compound, symmetry, case, experimental value, method, remark, result
orthorhombic Ca2ZnO3, "Immm, no. 71", -, -, r²SCAN, doubtful, hole eff. mass (directional harmonic avg.) 1.185 m_e
tetragonal CaRhN, "P42/mmc, no. 131", -, -, r2SCAN-L, -, theoretical band gap 0.00 eV
orthorhombic Ag2ZnCl4, "Aem2, no. 39", -, -, GFN1-xTB (tight binding), -, electron band mass 0.91 m_e
orthorhombic WSnO4, -, applied [001]–[100] shear of +1.5%, "unstrained WSnO4 (β (cubic), P213): band gap 2.7 eV (direct, approximate)", HSE06, -, theoretical minimum direct band gap 2.223 eV; strain-induced change in total energy 0.316 meV/atom; shear stress 0.386 GPa
cubic silicon, "Pm-3m, no. 221", initial space group R-3m, "Si (Fd-3m): volume 20.02 Å³/atom (300 K, diffraction)", rev-vdW-DF2, -, volume per atom 16.3 Å3/atom
rock-salt GaTe, Fm-3m, +0.75% uniaxial strain along [001], unstrained GaTe (C2/m): volume 29.94 Å³/atom (diffraction), OFR2, -, volume per atom 24.3 Å3/atom
InAsS4, I-4, -, -, r²SCAN, -, volume per atom 26.3 Å3/atom
trigonal ScHfTaO6, "P-31c, no. 163", "(0001) biaxial strain, ε = -1.5%", -, HSE06+BSE, -, Eb^exc of the direct-exciton ground state 0.579 eV; optical gap (lowest bright exciton) 4.856 eV; index of refraction n at a wavelength of 589 nm accounting for electron-hole attraction 2.248
tetragonal silver gallium telluride, "P-4m2, no. 115", -, AgGaTe2 (I-42d): refractive index 3 (infrared refractive index), mBJ, -, lowest photon energy hν with α ≥ 10 μm⁻¹ 1.876 eV; optical reflectance for 589 nm light 27.07 %; 589 nm refractive index 3.002; optical extinction coefficient at a wavelength of 589 nm 0.670; 193 nm refractive index 1.640; optical extinction coefficient at a wavelength of 193 nm 2.225
VTi5C6, C2/m, +0.75% biaxial strain in the (100) plane, -, GFN1-xTB (tight binding), -, "strain-induced change in total energy 1.583 meV/atom; average in-plane normal stress (+ tensile, − compressive) 3.360 GPa"
orthorhombic Ag2SnS2Te, "Cmc21, no. 36", -, -, HSE06, -, maximum distance from S to its first-shell neighbors 2.580 angstrom
L12 Sc3In, -, -, -, GW (G0W0 from PBEsol), -, theoretical band gap 0.00 eV
orthorhombic Cs3NaS4, "Immm, no. 71", -, -, PBEsol+D3(BJ), -, electron band mass 0.46 m_e
triclinic AgCuIn2S4, "P1, no. 1", -, -, PBEsol, -, volume per atom 22.2 Å3/atom
rhombohedral Ta4Ge3P, "R-3m, no. 166", -, -, PET-MAD-S 1.6 (machine-learned potential), -, C44 87.47 GPa; ν_VRH 0.353; longitudinal wave velocity of the polycrystalline aggregate 4.245 km/s; S-wave velocity of the polycrystalline material 2.025 km/s; Debye temperature derived from elastic moduli 262.1 K
tetragonal In2Cu2BiSb, "P-4m2, no. 115", at a pressure of 2 GPa, -, PET-MAD-S 1.6 (machine-learned potential), -, volume per atom 22.3 Å3/atom
tetragonal CaIrAl4Si2, "P4/mmm, no. 123", applied [100]–[001] shear of +2.4%, -, PBEsol, -, mean density of states in a window of roughly ±0.2 eV centred on EF 0.202 states/eV per atom; strain-induced change in total energy 1.880 meV/atom; shear stress 1.402 GPa
tetragonal Y2MgAl, "P4/mmm, no. 123", -, -, PET-OMat-S (machine-learned potential), -, Voigt–Reuss–Hill shear modulus 27.65 GPa; Young's modulus E in the Hill approximation 70.05 GPa; C11 67.48 GPa; C12 42.75 GPa; C13 43.02 GPa; C33 58.88 GPa
monoclinic Zr3VMoC5, "Cm, no. 8", -, -, r²SCAN, -, average nearest-neighbor distance at the 6-coordinate Zr site 2.288 angstrom
monoclinic NbSn2PtS8, "P2/m, no. 10", -, -, rev-vdW-DF2, -, enthalpy of formation -0.59 eV per atom
rhombohedral nitrogen, "R-3c, no. 167", -, "N2 (Pa-3): optical gap 8.5 eV (film, 6 K, VUV absorption)", HSE06+D3, "doubtful: the pseudopotential, basis or grid may have caused an error", theoretical band gap 9.57 eV
monoclinic TiPtAg2, "P21/m, no. 11", -, -, r²SCAN, -, volume per atom 16.4 Å3/atom
monoclinic CuBS2, "P21, no. 4", uniaxial strain ∥ [001]: -0.75%, "unstrained CuBS2 (I-42d): band gap 3.61 eV (powder, UV-Vis diffuse reflectance)", r²SCAN, -, theoretical band gap 1.20 eV
CrCo2Sn, Fm-3m, -, -, PBEsol+SOC, -, net spin moment 1.00 Bohr magnetons per atom